| formula | space group | system | method | remark | calculated band gap [eV] | experiment |
|---|---|---|---|---|---|---|
| V4WNb5 | P4/mmm, tetragonal | - | DFT (r2SCAN) | - | 0.00 | - |
| CdZnZr4N | P-1, triclinic | - | hybrid DFT (HSE06) | - | 0.00 | - |
| Al2Pt2Lu | P4/nmm, tetragonal | -2% uniaxial strain along [110] | DFT (PBEsol) | - | 0.00 | - |
| SnGeSi4N8 | Pm, monoclinic | - | HSE06@PBE | - | 4.28 | - |
| BiKCl6 | R-3m, rhombohedral | - | hybrid DFT (HSE06) | - | 1.80 | - |
| NbTaPb2O7 | Amm2, orthorhombic | - | SCAN+rVV10 | - | 2.61 | - |
| GaAlAg2Se4 | I-4, tetragonal | +0.8% biaxial strain in the (001) plane | HSE06@PBE | - | 1.77 | - |
| indium monobismuthide | P-6m2, hexagonal | +1% uniaxial strain along [0001] | hybrid DFT (HSE06) | doubtful: it relaxed to a cell whose proportions differ from the given one's by over 8% | 0.00 | - |
| GaZr3C | Pm-3m, cubic | - | LDA (VWN) | - | 0.00 | - |
| AgOsTaO6 | P312, trigonal | +1% biaxial strain in the (0001) plane | hybrid DFT (HSE06) | - | 0.00 | - |
| Li10SiP2S12 | P42mc, tetragonal | - | DFT (PBEsol) | - | 2.26 | - |
| In4Au4PdNi3Pt4 | I4mm, tetragonal | - | hybrid DFT (HSE06) | - | 0.00 | - |
| Bi2Sb4SeTe8 | Cm, monoclinic | +3.6% biaxial strain in the (001) plane | HSE06+D3 | - | 0.40 | - |
| C4H3Cl2NS | P21/c, monoclinic | at 1.5 GPa | RS-DDH | - | 5.37 | - |
| GaAlO3 | C2/c, monoclinic | - | hybrid DFT (HSE06) | - | 4.89 | GaAlO3 (alloy, R-3c): band gap = 6.45 eV (film, XPS energy-loss onset) |
| AsNS2F6 | C2/m, monoclinic | at 4 GPa | vdW-DF3-opt1 | - | 1.92 | - |